| crystal | symmetry | system | experimental value | functional | mean atomic volume [Å^3/atom] |
|---|---|---|---|---|---|
| cubic Ba$_{6}$IrO$_{8}$ | Fm$\bar{3}$m | - | - | r2SCAN | 20.3 |
| hexagonal TiTa$_{2}$B$_{6}$ | P6/mmm | - | - | r2SCAN | 8.9 |
| SrZrRu3Sn2 | P4/nmm | - | - | r²SCAN+rVV10 | 20.2 |
| monoclinic Rb$_{2}$KHgInTeS$_{3}$ | P2$_{1}$/c | - | - | r2SCAN | 33.0 |
| monoclinic ScBO$_{3}$ (scandium orthoborate) | C2/c | - | ScBO3 (R-3c): volume 9.93 Å³/atom (diffraction) | HSE06 | 9.4 |
| MoBiCaNaO₆ | P2₁ | - | - | r2SCAN | 13.0 |
| hexagonal La$_{3}$AgSiSe$_{7}$ | P6$_{3}$ | - | volume 24.16 Å³/atom (diffraction) | r²SCAN+rVV10 | 25.7 |
| tetragonal Ba$_{3}$B$_{12}$Se$_{2}$ | I4/mmm | - | - | r2SCAN | 14.6 |
| triclinic CrW$_{2}$O$_{9}$ | P$\bar{1}$ | - | - | r²SCAN+rVV10 | 13.1 |
| Ba6In2O | C2/m | - | - | r²SCAN+rVV10 | 38.9 |
| AlGeTe | P63mc | - | - | vdW-DF3-opt2 | 28.2 |
| cubic Cs$_{2}$Sn$_{2}$O$_{3}$ | I2$_{1}$3 | - | Cs2Sn2O3 (Pnma): volume 26.63 Å³/atom (diffraction) | r2SCAN | 26.2 |
| rhombohedral Sn$_{2}$P$_{2}$Se$_{6}$ (tin hexaselenohypodiphosphate) | R$\bar{3}$ | - | Sn2P2Se6 (P21/c): volume 25.23 Å³/atom (diffraction) | r2SCAN | 28.9 |
| hexagonal Ba$_{2}$Ir$_{3}$Ge$_{3}$ | P6$_{3}$/mcm | - | - | r²SCAN+rVV10 | 25.9 |
| LaAcN₂ | Pc | without spin polarization | - | r²SCAN+rVV10 | 19.9 |
| TlIn3As2P2 | Cmm2 | - | - | r2SCAN | 27.6 |
| TcPd | P-6m2 | - | - | r2SCAN | 14.4 |
| monoclinic Be$_{4}$ZrN$_{4}$ | C2/c | - | - | r2SCAN | 8.7 |
| orthorhombic FeAlB | Cmcm | - | - | r2SCAN | 10.1 |
| orthorhombic germanium(II) sulfide | - | - | volume 20.48 Å³/atom (diffraction) | r2SCAN | 21.6 |
| tetragonal (CO$_{2}$)(SO$_{2}$F$_{2}$) | P4$_{2}$cm | - | - | r²SCAN+rVV10 | 13.9 |
| Cs3Sc7Zr3S15 | Cm | - | - | r2SCAN | 24.4 |
| calcite lutetium orthoborate | - | - | volume 11.31 Å³/atom (diffraction) | r2SCAN | 11.3 |
| SnTe | Pnma | - | SnTe (Fm-3m): volume 31.11 Å³/atom (diffraction) | rev-vdW-DF2 | 32.2 |
| monoclinic CaBAsO$_{5}$ | P2$_{1}$/c | - | - | r2SCAN | 11.4 |
| monoclinic In$_{2}$Al$_{4}$AsP$_{5}$ | Cm | - | - | r²SCAN+rVV10 | 22.3 |
| LiH2AsO4 | Pna21 | - | volume 11.31 Å³/atom (diffraction) | r²SCAN+D4 | 11.1 |
| trigonal KCo$_{4}$Si$_{8}$ | P$\bar{3}$m1 | - | - | r2SCAN | 15.1 |
| trigonal B$_{13}$C$_{3}$N$_{12}$ | P$\bar{3}$m1 | - | - | r²SCANh | 9.4 |
| LaCu2NiFe4O12 | Immm | - | - | r²SCAN+U | 10.2 |
| Pd4TlAs2 | R-3m | - | - | r2SCAN | 19.4 |
| monoclinic Ba$_{12}$Sr$_{4}$Ca$_{7}$GeMo$_{8}$O$_{48}$ | Cm | - | - | HSE06 | 14.6 |